With r²SCAN+rVV10, we obtain for Cs2AgBr4 (space group P4/mmm) a cell volume per atom of 42 Å^3/atom.

With DFT (PBE), we obtain for CsAu (space group Cmcm) a cell volume per atom of 42 Å^3/atom. As measured, CsAu (Pm-3m) has a volume of 38.60 Å³/atom (293 K, diffraction).

Calculations on Rb2NaBiCl6 (space group Fm-3m) with r²SCAN+rVV10 yield a cell volume per atom of 30 Å^3/atom.

With r²SCAN+U, we obtain for Ba2NiRuO6 (space group Fm-3m) a cell volume per atom of 13 Å^3/atom.

Calculations on KMnVO4 (space group Cmcm) with r²SCAN+U yield a cell volume per atom of 16 Å^3/atom. Experimentally, KMnVO4 (P21/c) has a volume of 14.10 Å³/atom (293 K, diffraction).

Calculations on Cs2RbMnF6 (space group P4/mnc) with DFT (PBE) yield a cell volume per atom of 21 Å^3/atom.

Calculations on alpha-tungstia (space group P4/nmm) with r²SCAN+rVV10 yield a cell volume per atom of 14 Å^3/atom. In the lab, it shows a volume of 13.83 Å³/atom (diffraction).

With r2SCAN meta-GGA, we obtain for CaFeNi2B2 (space group P6/mmm) a cell volume per atom of 11 Å^3/atom.

Calculations on SrPtIn (space group Pnma) with r2SCAN meta-GGA yield a cell volume per atom of 25 Å^3/atom.

With r²SCAN+rVV10, we obtain for Ac3ThPSe5 (space group Pmn2_1) a cell volume per atom of 29 Å^3/atom.

Calculations on Ba2FeTiO6 (space group Pmmm) with r²SCAN+U yield a cell volume per atom of 13 Å^3/atom.

With r²SCAN+rVV10, we obtain for Hf3Ta4C6Cl2 (space group P-3m1) a cell volume per atom of 13 Å^3/atom.

With HSE06 hybrid DFT, we obtain for sodium yttrium oxide (space group R3m) a cell volume per atom of 14 Å^3/atom. When NaYO2 (C2/c) is measured, the volume is 13.62 Å³/atom (diffraction).

With r2SCAN meta-GGA, we obtain for TaO2Cl (space group P21/c) a cell volume per atom of 17 Å^3/atom.

Calculations on Be7Nb2MoN10 (space group Cm) with r2SCAN meta-GGA yield a cell volume per atom of 9 Å^3/atom.

Calculations on trilithium nitride (space group R-3m) with r2SCAN meta-GGA yield a cell volume per atom of 9 Å^3/atom. Experimentally, Li3N (P6/mmm) has a volume of 11.36 Å³/atom (diffraction).

Calculations on nitrosyl iodide (space group Pmc2_1) with r²SCAN+D4 yield a cell volume per atom of 35 Å^3/atom.

With r2SCAN meta-GGA, we obtain for PrMg5Pt2 (space group Immm) a cell volume per atom of 21 Å^3/atom.

Calculations on CuMnP2S6 (space group C2) with r²SCAN+rVV10 yield a cell volume per atom of 20 Å^3/atom.

With r²SCAN+rVV10, we obtain for As2PoTe2 (space group C2/m) a cell volume per atom of 30 Å^3/atom.

With DFT (PBE), we obtain for terbium tetraboride (space group P4/mbm) (nonmagnetic calculation) a cell volume per atom of 10 Å^3/atom. When TbB4 (P4/mbm) is measured, the volume is 10.25 Å³/atom (diffraction).

With r2SCAN meta-GGA, we obtain for YIr2B2C (space group I4/mmm) a cell volume per atom of 12 Å^3/atom.

Calculations on EuIr2As2 (space group I4/mmm) with r2SCAN meta-GGA yield a cell volume per atom of 20 Å^3/atom.

Calculations on K2Mn2HF5 (space group P4/mmm) with r²SCAN+U yield a cell volume per atom of 14 Å^3/atom.